## Na2HPSe4 (P1, #1), on the lattice of Cu2HPSe4
evGW@r2SCAN results
calculated bandgap energy: 3.2 eV

## NbPt3 (Pm-3m, #221), -1.5% uniaxial strain along [001]
MACE-MPA-0 (machine-learned potential) results
atomic volume: 16 A^3/atom
lab value: unstrained NbPt3 (P21/m): volume 15.35 Å³/atom (diffraction)

## Nb2Ru5Al (Pmmm, #47)
DFT-PBEsol results
E_f: -0.2 eV atom⁻¹

## C2H3AgClN (P2_1/m, #11)
rev-vdW-DF2 results
electron band mass: 1.75 m_e

## Ti3Cr2C2N3 (I4mm, #107), at 12 GPa
DFT-HSE06 results
magnetization M: 0.5 μ_B/atom

## ordered Sn2.5Ge0.5N4 (R-3m, #166)
AM05 results
directionally averaged hole effective mass (harmonic mean): 0.794 m_e

## Pt3Co3Ni4 (P3m1, #156)
DFT-PBEsol results
ρ_calc: 13.61 g/cc
average nearest-neighbor distance: 2.479 angstrom
unit cell dimension a: 2.605 angstrom
cell parameter along the c axis: 20.69 angstrom
average distance from the Pt site to its 12 nearest neighbors: 2.669 angstrom

## 36H-carborundum (P3m1, #156), +4.5% shear strain between [0001] and [11-20]
DFT-r2SCAN results
calculated smallest direct gap: 3.197 eV
lab value: unstrained SiC (3C, F-43m): smallest direct gap 6.0 eV (298 K)

## Ni8Li3ZnGe4 (I4/mmm, #139)
DFT-PBEsol results
frequency of the lowest Γ-point optical mode (negative values denote imaginary frequencies): 28.26 cm⁻¹

## MnCu4S5 (I-4, #82), +2% biaxial strain in the (001) plane
PBEsol+DMFT results
maximum PM-phase persistent d-shell moment: 1.502 μB
highest instantaneous on-site magnetic moment of the d electrons: 2.445 μB
ratio of the quasiparticle effective mass to the band mass: 2.669

## CaReF6 (R-3, #148), -0.8% uniaxial strain along [0001]
DFT-PBEsol results
magnetization M: 0.4 μ_B/atom

## Sr3LiPd3 (Cmcm)
DFT-r2SCAN results
near-Fermi-level density of states (DOS, window half-width ≈ 0.4 eV): 0.403 states/eV per atom

## EuHgPb (P6_3mc, #186)
HISS results
atomic volume: 30 A^3/atom

## ZnTe (P63mc), +1% biaxial strain in the (0001) plane
DFT-PBEsol results
strain energy per atom: 1.487 meV atom⁻¹
mean biaxial stress (tension positive): 1.038 GPa

## HfSc2Pt2Ag3 (Amm2), at 20 GPa
DFT-r2SCAN results
unit cell dimension a: 3.076 angstrom
unit-cell parameter b: 12.23 angstrom
cell parameter along the c axis: 7.059 angstrom
ρ_calc: 12.28 g/cc
average nearest-neighbor distance: 2.673 angstrom
minimum distance from Hf to its nearest neighbors: 2.645 angstrom

## L12 Ni3Au
DFT-PBEsol results
Debye temperature from elastic wave velocities: 363.1 K